Computed values

ScInN2 (P4/mmm), at 12 GPa
functional: hybrid DFT (HSE06)
computed lowest direct bandgap: 2.210 eV

α-cristobalite SiO2
functional: HSE06@PBE
computed lowest direct bandgap: 7.407 eV
lab value: SiO2 (P42/mnm): optical gap 8.75 eV (single crystal, 290 K, optical absorption threshold)

KI (Fm-3m)
functional: GW (G₀W₀@PBE)
computed lowest direct bandgap: 6.222 eV
lab value: band gap 6.0 eV (rocksalt)

PbMg2N2 (P-3m1)
functional: B3LYP
remark: doubtful: the step to a band edge, which was taken from another method's bands, may not hold here
computed lowest direct bandgap: 1.476 eV

cubic ZnSe, under an applied pressure of 0.5 GPa
functional: GW (G₀W₀@PBE)
computed lowest direct bandgap: 2.423 eV
lab value: ZnSe (zincblende, F-43m) at ambient pressure: band gap 2.7 eV (298 K)

cubic perovskite CsCaBr3
functional: HSE06@PBE
computed lowest direct bandgap: 5.909 eV

AlSb (F-43m), under an applied pressure of 1 GPa
functional: GW (G₀W₀@PBE)
computed lowest direct bandgap: 2.495 eV
lab value: AlSb (F-43m) at ambient pressure: smallest direct gap 2.3 eV (300 K)

Ba2CuO2Br (R-3m), on the lattice of Ba2CuO2Cl
functional: DFT-LDA
computed lowest direct bandgap: 2.130 eV

cubic BAs (F-43m), at 2.5 GPa
functional: GW (G₀W₀@PBEsol)
computed lowest direct bandgap: 4.139 eV
lab value: BAs (zinc blende, F-43m) at ambient pressure: smallest direct gap 4.12 eV (300 K, spectroscopic ellipsometry)

BN (Fmm2), (010) biaxial strain, ε = +0.5%
functional: GW (G₀W₀@PBEsol)
computed lowest direct bandgap: 6.196 eV
lab value: BN (hexagonal (layered), P63/mmc): smallest direct gap 6.42 eV (film, 300 K, photocurrent excitation spectroscopy)

InAl2N3 (I-4m2), -4.5% biaxial strain parallel to (001), zero out-of-plane strain
functional: HSE06@PBE
computed lowest direct bandgap: 3.381 eV

zinc-blende ZnS (F-43m), +4.5% shear strain between [001] and [110]
functional: HSE06@PBE
computed lowest direct bandgap: 3.256 eV
lab value: ZnS (sphalerite, F-43m): band gap 3.8 eV (p-type)

marcasite-type FeSe2 (Pnnm)
functional: DFT (PBE)
computed lowest direct bandgap: 0.868 eV

zincblende InP, under an applied pressure of 1 GPa
functional: GW (G₀W₀@PBE)
computed lowest direct bandgap: 1.290 eV
lab value: InP (zincblende, F-43m) at ambient pressure: band gap 1.42 eV

ordered ZnS0.5Se0.5 (P-4m2), (001) biaxial strain, ε = +3%
functional: r2SCAN+D3(BJ)
computed lowest direct bandgap: 2.074 eV

wurtzite AlN (P63mc), at 4.5 GPa
functional: DFT (PBE)
computed lowest direct bandgap: 4.188 eV
lab value: AlN (wurtzite, P63mc) at ambient pressure: band gap 6.2 eV (300 K, direct)

GeSi3 (P-4m2), +3.6% biaxial strain in the (110) plane
functional: DFT (r2SCAN)
remark: doubtful: the gap is so narrow that the bands may be crossed or inverted
computed lowest direct bandgap: 0.798 eV

GeC (R-3m), +2.4% biaxial strain parallel to (0001), zero out-of-plane strain
functional: PBE+D3(BJ)
computed lowest direct bandgap: 1.086 eV

marcasite-type RuAs2 (Pnnm), at 6 GPa
functional: RPBE
computed lowest direct bandgap: 0.875 eV

rocksalt SrO, (001) biaxial strain, ε = +2.25%
functional: DFT-LDA
computed lowest direct bandgap: 3.118 eV
lab value: unstrained SrO (NaCl structure, Fm-3m): smallest direct gap 5.79 eV (2 K, at X)

BeZn2S3 (P3m1)
functional: GLLB-SC
computed lowest direct bandgap: 4.601 eV

B3 AlP
functional: B3LYP
computed lowest direct bandgap: 4.633 eV
lab value: smallest direct gap 3.6 eV (298 K)

cubic K3Sb
functional: HSE06@PBE
computed lowest direct bandgap: 1.447 eV
lab value: band gap 1.4 eV (cubic, p-type photocathode)

cubic CdTe, +1.5% biaxial strain parallel to (001), zero out-of-plane strain
functional: HSE06@PBE
computed lowest direct bandgap: 1.321 eV
lab value: unstrained CdTe (F-43m): band gap 1.44 eV

ordered Cd0.5Hg0.5S (P3m1), under an applied pressure of 6 GPa
functional: PBE0
computed lowest direct bandgap: 2.104 eV

LaI3 (P63/m)
functional: HSE06@PBE
computed lowest direct bandgap: 4.186 eV

CaCl2 (Fm-3m)
functional: DFT (PBEsol)
computed lowest direct bandgap: 4.696 eV
lab value: CaCl2 (Pnnm): band gap 10.5 eV (single crystal, XPS and quantum yield)

cubic BaF2 (Fm-3m), +2.4% uniaxial strain along [001]
functional: GW (G₀W₀@LDA)
computed lowest direct bandgap: 10.04 eV
lab value: unstrained BaF2 (fluorite, Fm-3m): smallest direct gap 11.0 eV (single crystal, Γ15-Γ1 interband transition, above exciton peak, reflection spectra)

rocksalt CaS
functional: DFT (PBEsol)
computed lowest direct bandgap: 3.003 eV
lab value: smallest direct gap 5.34 eV (NaCl type, single crystal, 2 K, direct gap at X point)

zinc-blende CdS (F-43m), at 2 GPa
functional: hybrid DFT (HSE06)
computed lowest direct bandgap: 1.935 eV
lab value: CdS (cubic, F-43m) at ambient pressure: band gap 2.41 eV

Cs2Sb2Al2O7 (P-3m1)
functional: hybrid DFT (HSE06)
computed lowest direct bandgap: 4.794 eV

α-GeTe (R3m), +2% biaxial strain in the (0001) plane
functional: PBE0@PBE
computed lowest direct bandgap: 1.542 eV